Cu2MgSiS2Se2 (space group Fmm2, no. 42), antimony substituting for silicon, 1 of 4 replaced
functional: DFT-HSE06
theoretical widest DOS gap near the Fermi level EF: 1.161 eV
theoretical energy separation between the highest filled and lowest empty states: 0.000 eV

MgV2O6 (magnesium metavanadate) (space group C2/m, no. 12), hydrogen substituting for oxygen (2-fold site), 1 of 36 replaced
functional: HISS
remark: doubtful: this method may have relaxed the cell to another structure than the given one
theoretical widest DOS gap near the Fermi level EF: 3.627 eV
theoretical energy separation between the highest filled and lowest empty states: 3.627 eV

A-type gadolinia
functional: DFT-PBEsol
theoretical widest DOS gap near the Fermi level EF: 2.978 eV
theoretical energy separation between the highest filled and lowest empty states: 2.978 eV
observed: Gd2O3 (bixbyite, Ia-3): band gap 5.3 eV

In2S3 (indium(III) sulfide) (space group P1, no. 1)
functional: rVV10
theoretical widest DOS gap near the Fermi level EF: 0.910 eV
theoretical energy separation between the highest filled and lowest empty states: 0.910 eV
observed: In2S3 (β, I41/amd): band gap 2.1 eV (indirect)

InHS (space group P-1, no. 2), neutral vacant hydrogen site, 24 atoms/cell
functional: HSE06+D3(BJ)
theoretical widest DOS gap near the Fermi level EF: 2.131 eV
theoretical energy separation between the highest filled and lowest empty states: 2.131 eV
total spin magnetic moment of the cell: 1 μB
highest spin moment of any atom: 0.911 μB

Tl2GeSe3 (space group P-1)
functional: DD-r²SCANH
theoretical widest DOS gap near the Fermi level EF: 2.067 eV
theoretical energy separation between the highest filled and lowest empty states: 2.067 eV
observed: band gap 1.7 eV (triclinic)

Al3InPAs3 (space group P3m1, no. 156), neutral aluminum on the indium site, 32 atoms/cell
functional: DFT-HSE06
theoretical widest DOS gap near the Fermi level EF: 1.975 eV
theoretical energy separation between the highest filled and lowest empty states: 1.975 eV

YF3 (yttrium trifluoride) (space group P-3c1, no. 165), calcium substituting for yttrium, 1 of 6 replaced
functional: ωB97X
theoretical widest DOS gap near the Fermi level EF: 10.64 eV
theoretical energy separation between the highest filled and lowest empty states: 4.473 eV
total spin magnetic moment of the cell: 1 μB
highest spin moment of any atom: 0.284 μB

β-beryllia
functional: B3LYP
theoretical widest DOS gap near the Fermi level EF: 9.591 eV
theoretical energy separation between the highest filled and lowest empty states: 9.591 eV
observed: BeO (wurtzite, P63mc): band gap 10.63 eV (77 K, direct)

Cd5ZnS5Se (space group R3)
functional: DFT-r2SCAN
theoretical widest DOS gap near the Fermi level EF: 1.567 eV
theoretical energy separation between the highest filled and lowest empty states: 1.567 eV

orthorhombic strontium stannate (space group Pnma, no. 62), niobium substituting for tin, 1 of 8 replaced
functional: DFT-HSE06
theoretical widest DOS gap near the Fermi level EF: 3.622 eV
theoretical energy separation between the highest filled and lowest empty states: 0.000 eV
observed: SrSnO3 (Pnma): optical gap 3.88 eV (298 K, direct allowed transition, undoped, UV-visible absorption)

Hg3Zn5S7Se (space group P3m1)
functional: DFT-r2SCAN
theoretical widest DOS gap near the Fermi level EF: 0.753 eV
theoretical energy separation between the highest filled and lowest empty states: 0.753 eV

AlB2N2P (space group I-4m2, no. 119), tin substituting for aluminum, 20% Sn substitution
functional: DFT-HSE06
theoretical widest DOS gap near the Fermi level EF: 1.547 eV
theoretical energy separation between the highest filled and lowest empty states: 0.000 eV

AlPSiS, neutral sulfur on the phosphorus site in a sheet, 48 atoms/cell
functional: DFT-r2SCAN
remark: doubtful: the cell's symmetry or starting geometry may have kept it from a lower structure
theoretical widest DOS gap near the Fermi level EF: 1.814 eV
theoretical energy separation between the highest filled and lowest empty states: 0.000 eV

ZnAs2 (space group I4122), neutral H interstitial, 24-atom cell
functional: DFT (LDA)
theoretical widest DOS gap near the Fermi level EF: 0.398 eV
theoretical energy separation between the highest filled and lowest empty states: 0.000 eV
observed: undoped ZnAs2 (P21/c): band gap 0.92 eV

Sn2InBr5 (space group Fmmm, no. 69)
functional: r²SCAN0
theoretical widest DOS gap near the Fermi level EF: 3.876 eV
theoretical energy separation between the highest filled and lowest empty states: 3.876 eV

chalcopyrite ZGP (space group I-42d, no. 122), lead substituting for germanium, 25% Pb substitution
functional: BLYP
theoretical widest DOS gap near the Fermi level EF: 0.788 eV
theoretical energy separation between the highest filled and lowest empty states: 0.788 eV
observed: undoped ZnGeP2 (I-42d): band gap 2.2 eV

GaS (gallium(II) sulfide) (space group R-3m, no. 166)
functional: AK13
theoretical widest DOS gap near the Fermi level EF: 2.748 eV
theoretical energy separation between the highest filled and lowest empty states: 2.748 eV
observed: GaS (3-layer polytype, R-3m): band gap 2.55 eV (film, room-temperature photoluminescence)

Ga6P5As (space group P2, no. 3), neutral arsenic on the phosphorus site (site 2 of 3), 24 atoms/cell
functional: Hartree-Fock
theoretical widest DOS gap near the Fermi level EF: 7.398 eV
theoretical energy separation between the highest filled and lowest empty states: 7.398 eV

PtNa2S2 (space group Cmc2_1, no. 36), chlorine substituting for sulfur (7-fold site), 1 of 12 replaced
functional: AM05
theoretical widest DOS gap near the Fermi level EF: 0.715 eV
theoretical energy separation between the highest filled and lowest empty states: 0.000 eV

TiZrBa2O6 (space group Fm-3m, no. 225), neutral zirconium on the barium site, 30 atoms/cell
functional: DFT-HSE06
remark: doubtful: the cell isn't fully relaxed
theoretical widest DOS gap near the Fermi level EF: 2.557 eV
theoretical energy separation between the highest filled and lowest empty states: 1.090 eV
total spin magnetic moment of the cell: 2 μB
highest spin moment of any atom: 0.739 μB
observed: undoped TiZrBa2O6 (alloy, Pm-3m): band gap 3.3 eV (diffuse reflectance)

NaBiZr2O6 (space group C2/m), neutral O vacancy (3-fold site), 30-atom cell
functional: HISS
theoretical widest DOS gap near the Fermi level EF: 2.733 eV
theoretical energy separation between the highest filled and lowest empty states: 2.733 eV

Al3In3P2Sb4 (space group P1, no. 1)
functional: DFT-HSE06
theoretical widest DOS gap near the Fermi level EF: 0.580 eV
theoretical energy separation between the highest filled and lowest empty states: 0.580 eV

SnCuAsS4 (space group Imma, no. 74), neutral vacant sulfur site (2-fold site), 28 atoms/cell
functional: DFT-HSE06
theoretical widest DOS gap near the Fermi level EF: 0.501 eV
theoretical energy separation between the highest filled and lowest empty states: 0.501 eV